How well do first-principles methods describe Sn21O6(OH)14Cl16 (R32)?

Density. Calculations give 4.34 g/cm³ with r²SCAN. In the lab it is 4.42 g/cm³.

Volume. Calculations give 18.28 Å³/atom with r²SCAN. Measurements give 17.97 Å³/atom (diffraction).